- LiSbTe₂ [R-3m]: r2SCAN+rVV10 cell volume per atom 28 Å3/atom
- Ti₃O₅ [Cmcm]: r2SCAN+U cell volume per atom 12 Å3/atom [observed: volume = 10.77 Å³/atom (diffraction)]
- CrSb2S4Br [C2/m]: DFT (r2SCAN) cell volume per atom 24 Å3/atom
- La2MgRu2 [C2/c]: DFT (r2SCAN) cell volume per atom 23 Å3/atom
- eta-Mn3N2 [I4/mmm]: r2SCAN+U cell volume per atom 11 Å3/atom
- Sc₆Se₂S₃ [C2/m]: DFT (PBEsol) cell volume per atom 19 Å3/atom
- Rb₂TeCl₄ [I4/mmm]: r2SCAN+rVV10 cell volume per atom 33 Å3/atom
- thulium gallium garnet (Tm₃Ga₅O₁₂): HSE06+D3 cell volume per atom 11 Å3/atom
- CrVMoO7 [P-1]: r2SCANh cell volume per atom 14 Å3/atom [observed: volume = 13.93 Å³/atom (293 K, diffraction)]
- LaNi₂SnSb [P4/nmm]: DFT (r2SCAN) cell volume per atom 20 Å3/atom
- Pb₂ScSbO₆ [Imm2]: hybrid DFT (HSE06) cell volume per atom 14 Å3/atom
- Co₃Ir₇ [C2/m]: DFT (r2SCAN) cell volume per atom 13 Å3/atom
- Y5Te2 [C2/c]: DFT (r2SCAN) cell volume per atom 31 Å3/atom
- La₂HgO₂S₂ [C2/m]: DFT (r2SCAN) cell volume per atom 24 Å3/atom
- AgTe₃ [Im-3m]: DFT (r2SCAN) cell volume per atom 29 Å3/atom [observed: AgTe3 (R3m): volume = 28.44 Å³/atom (diffraction)]
- Mg36CoIr17 [P4/mmm]: DFT (r2SCAN) cell volume per atom 17 Å3/atom
- YSbSe₃ [P2₁/m]: DFT (r2SCAN) cell volume per atom 29 Å3/atom
- La2ScSi2 [P4/mbm]: r2SCAN+rVV10 cell volume per atom 25 Å3/atom
- Au2Al [Pnnm]: DFT (r2SCAN) cell volume per atom 16 Å3/atom
- CaCu₂Al₃ [P6/mmm]: DFT (r2SCAN) cell volume per atom 17 Å3/atom
- TlMg₈Sc₁₅O₃₂ [R-3m], without spin polarization: r2SCAN0 cell volume per atom 12 Å3/atom
- BaSnO₂ [Pbcm]: r2SCANh cell volume per atom 20 Å3/atom
- Ag₂AlBS₄ [I-4]: hybrid DFT (HSE06) cell volume per atom 19 Å3/atom
- Sc₄As₃Se [R-3m]: DFT (r2SCAN) cell volume per atom 21 Å3/atom
- Bi₃Se₂S₂ [C2/m]: DFT (PBEsol) cell volume per atom 29 Å3/atom
- Ti₂Ga₂Al [P4/m]: r2SCAN+rVV10 cell volume per atom 15 Å3/atom
- MgCuIn [F-43m]: r2SCAN+rVV10 cell volume per atom 20 Å3/atom
- Zr3TiO [Pm-3m]: DFT (r2SCAN) cell volume per atom 18 Å3/atom
- Sc₂₄CrSe₂₄S₂₃ [P1]: DFT (r2SCAN) cell volume per atom 21 Å3/atom
- Sc₁₈Mo₂O₃₀(SO₆) [P-3]: r2SCANh cell volume per atom 11 Å3/atom
- Ag₃BiSe₃ [P-31m]: r2SCAN+rVV10 cell volume per atom 24 Å3/atom
- Nd₂NiSb₄ [P-4m2]: r2SCAN+rVV10 cell volume per atom 26 Å3/atom